crystal & symmetry & measured & theory & theoretical band gap [eV] \\
\hline
SnBaK2Te4 & I-42m & - & DD-r²SCANH with spin-orbit coupling & 1.86 \\
V2Tl8O9 & P-3 & - & r²SCAN+rVV10 & 1.14 \\
Sn2GaRbO6 & C2/m & - & an optimally tuned hybrid with spin-orbit coupling & 5.11 \\
beta-In2S3 & - & band gap = 2.12 eV (powder, optical characterisation) & r²SCAN+rVV10 & 1.45 \\
AgLaO2 & R-3m & - & HSE06 hybrid DFT & 4.23 \\
AsTeI & P3m1 & - & an optimally tuned hybrid with spin-orbit coupling & 1.02 \\
Sc3La5O12 & P-1 & - & r2SCAN meta-GGA & 4.24 \\
ordered InSe0.75S0.25 & R3m & - & HSE06 hybrid DFT & 1.28 \\
Ca2SrCl6 & P-31m & - & HSE06 hybrid DFT & 6.99 \\
NiSc & Pm-3m & - & DFT (PBE) & 0.00 \\
TaOI2 & Pmmn & - & HSE06 hybrid DFT & 1.69 \\
BaHg & Pm-3m & band gap = 0 eV (CsCl type, a metal, no gap) & DFT (PBE) & 0.00 \\
Ga2ZnAsP2H3Se & Cmc21 & - & HSE06 hybrid DFT & 2.44 \\
Zr2HS3Br3 & P1 & - & HSE06 hybrid DFT & 2.97 \\
WAlNaO5 & Cc & - & DFT (PBEsol) & 3.22 \\
HBO2 & P21 & - & r²SCAN+rVV10 & 7.91 \\